Ca2Sr2As2O (#35) / r²SCAN / longest distance from Sr to its first shell of neighbours: 2.752 Å
CuNiCo (#8), -2% uniaxial strain along [010] / EAM (force field) / energy relative to the unstrained cell: 3.060 meV/atom / uniaxial stress, positive in tension: -4.516 GPa
Ti2V2Si3Hf (Pmmm) / PET-OMat-S (machine-learned potential) (remark: without LO-TO splitting) / top optical phonon: 383 cm-1
SnHgMn2 (#47) / PBE (remark: not the ground state; without LO-TO splitting) / top optical phonon: 175 cm-1
TaVC2 (P4/mmm), at 5 GPa / PBEsol / volume: 10 Å³/atom
Al4Ba (#139) / r²SCAN / volume: 24 Å³/atom
Ag (Im-3m) / SCC-DFTB (tight binding) / density of states within about 0.2 eV of the Fermi level: 0.350 states/eV per atom / mean Fermi velocity: 11.49 10⁵ m/s / energy relative to the fcc structure: 17.61 meV/atom
geikielite (TiMgO3) (#148) / SevenNet-l3i5 (machine-learned potential) / energy of formation: -3.0 eV/atom; vs expt.: formation enthalpy = -1570 kJ/mol (298 K, Kubaschewski's thermochemical tables)
LaGa2 (P6/mmm), -0.5% biaxial strain in the (0001) plane / revPBE+D3(BJ) / density of states within about 0.2 eV of the Fermi level: 0.500 states/eV per atom / mean Fermi velocity: 5.142 10⁵ m/s / energy relative to the unstrained cell: 0.689 meV/atom / mean in-plane stress, positive in tension: -0.933 GPa
Ge3Si3N8 (#5), +2.4% biaxial strain in the (010) plane, other dimensions held / GLLB-SC / calculated band gap: 3.7 eV
RuZrSr2O6 (#87), -2% biaxial strain in the (001) plane / PBEsol / lattice constant a: 5.517 Å / lattice constant c: 8.173 Å / density: 6.188 g/cm³ / mean distance to the nearest neighbour: 2.089 Å / shortest distance from O to its first shell of neighbours: 1.947 Å / longest distance from O to its first shell of neighbours: 2.089 Å
Zn2CdMgS4 (#156), -1.5% uniaxial strain along [11-20] / PBE+D3(BJ)+U / calculated band gap: 1.8 eV
CO2 (P3121) / PBEsol / volume: 7 Å³/atom; vs expt.: CO2 (Pa-3): volume = 14.82 Å³/atom (150 K, diffraction)
rock-salt NaF (#225), at 6 GPa / MACE-MPA-0 (machine-learned potential) / volume: 12 Å³/atom; vs expt.: NaF (Fm-3m) at ambient pressure: volume = 12.49 Å³/atom (341 K, diffraction)
HgCdTe2 (#156), -2% uniaxial strain along [11-20] / Stillinger-Weber (force field) / lowest optical phonon at the zone centre (negative if imaginary): 45.00 cm⁻¹
Li2CoCl4 (Cmmm) / PET-OMat-S (machine-learned potential) / volume: 19 Å³/atom